We ran r²SCAN+D3(BJ) on La4AsPI4 (C2/m) and found that its near-Fermi-level density of states (DOS, window half-width ≈ 0.2 eV) is 0.359 states/eV per atom. We ran GFN1-xTB (tight binding) on ordered InP0.75As0.25 (R-3m) and found that its lowest zone-centre optic mode frequency (negative when imaginary) is 88.26 cm-1. We ran DFT-PBEsol on PbSiGe2 (C2/m) and found that its cell volume per atom is 25.9 Å³/atom. We ran PET-OMat-S (machine-learned potential) on CoYLa (Immm) (+1.6% uniaxial strain along [100], other dimensions held) (remark: without LO-TO splitting) and found that its ω_max(Γ) is 173 cm-1. When Al2S2IBr (Cm) is calculated with HSE06+D3, the cell volume per atom is 30.0 Å³/atom. We ran HSEsol on ordered Hf0.2Zr0.8 (I4/m) and found that its near-Fermi-level density of states (DOS, window half-width ≈ 0.2 eV) is 1.106 states/eV per atom. We ran r²SCAN+rVV10 on NbRuIrCo (Pmmm) (-1.6% biaxial strain in the (001) plane) and found that its near-Fermi-level density of states (DOS, window half-width ≈ 0.2 eV) is 0.779 states/eV per atom, its average band velocity magnitude at E_F is 4.254 10⁵ m/s, its strain-induced change in total energy is 10.86 meV per atom and its average in-plane stress (tensile positive) is -8.082 GPa. When ordered MgIn0.75Ga0.25 (P4/mmm) is calculated with optB86b-vdW (remark: doubtful: it includes the strain energy of another functional's geometry), the heat of formation is -0.11 eV/atom. We ran DFT-HSE06 on TiAl3 (Pmmm) (on the lattice of NiAl3) and found that its calculated VBM–CBM gap is 0.00 eV. In experiments on unstrained TiAl3 (phase not stated), the band gap is 0 eV (metallic, no gap). We ran DFT-HSE06 on Na2SnZrS4 (P2/m) and found that its calculated VBM–CBM gap is 0.25 eV. When SnZn2Se4 (I-4) is calculated with DFT-r2SCAN, the cell volume per atom is 25.6 Å³/atom. When In2Ga2AsSbP2 (Pm) (at 2 GPa) is calculated with DFT-r2SCAN (remark: without LO-TO splitting), the ω_max(Γ) is 369 cm-1. When Cd2LaCa (Fm-3m) is calculated with r²SCAN+rVV10, the cell volume per atom is 28.7 Å³/atom. When HgMg2SSe2 (P3m1) is calculated with DFT-PBEsol, the heat of formation is -0.91 eV/atom. We ran AM05 on Ga4In2PAs5 (Pmm2) and found that its cell volume per atom is 24.0 Å³/atom. When HfAg2 (P6/mmm) is calculated with DFT-HSE06, the bulk modulus K is 111 GPa. When CaMg2NBi (P4/mmm) is calculated with r²SCAN+D3(BJ), the heat of formation is -0.85 eV/atom. When BiSrK (F-43m) is calculated with DFT-PBEsol, the cell volume per atom is 43.6 Å³/atom. When TiRh2Zn (P4/mmm) is calculated with HSEsol, the bulk modulus K is 221 GPa. When Li2GeSe3 (Imm2) (-1% biaxial strain in the (001) plane) is calculated with DFT-HSE06, the cell volume per atom is 23.4 Å³/atom. We ran DFT-r2SCAN on HfW2N3 (R32) and found that its ab-plane electron-phonon resistivity at 300 K is 43.02 μΩ cm, its phonon resistivity ρ_ph parallel to c at T = 300 K is 70.10 μΩ cm, its total EPC strength λ is 0.774 and its electron mean free path (EMFP) at 300 K is 2.944 nm. We ran DFT (LDA) on PdSr2 (Fm-3m) and found that its heat of formation is -0.42 eV/atom. We ran vdW-DF-cx on PtSn3S6Se2 (P3m1) and found that its calculated E_g^dir is 1.361 eV. We ran DFT-r2SCAN on TaLi3O4 (C2/m) and found that its heat of formation is -2.65 eV/atom. We ran DFT-HSE06 on Li2Na2Cs4TeSe3 (Fmm2) (at 4.5 GPa) and found that its lattice constant a is 9.381 angstrom, its cell parameter along the b axis is 9.414 angstrom, its unit cell dimension c is 15.41 angstrom, its ρ_calc is 4.666 g cm⁻³, its avg. NN distance r_NN is 2.988 angstrom and its shortest center-to-vertex distance in the Se coordination polyhedron is 2.712 angstrom. We ran DFT-r2SCAN on RbAgAu2Se2 (C2/m) and found that its cell volume per atom is 30.1 Å³/atom. When GaLa2Ge (Fm-3m) is calculated with AM05, the cell volume per atom is 26.0 Å³/atom. When orthorhombic MgSiN2 (Pna2_1) (+2.4% uniaxial strain along [100], other dimensions held) is calculated with DFT-r2SCAN, the static k value is 8.6. Experiment gives unstrained MgSiN2 (Pna21) a static permittivity of 9.5 (powder). We ran DFT-r2SCAN on RuLaBa2O6 (P-1) (at 16 GPa) (remark: not the ground state) and found that its highest spin magnetic moment among all atomic sites is 1.752 μB. Experimentally, RuLaBa2O6 (P-1) at ambient pressure has an ordered moment of 1.96 μB (powder, for Ru, neutron diffraction). When CuNa5O4 (C2/m) is calculated with DFT-r2SCAN (remark: doubtful), the static k value is 7.8. When PtVTe4 (P-3m1) is calculated with rVV10, the net magnetization is 0.26 μ_B/atom. When Ru2CO (I4_1/amd) is calculated with AM05+U, the calculated VBM–CBM gap is 0.00 eV.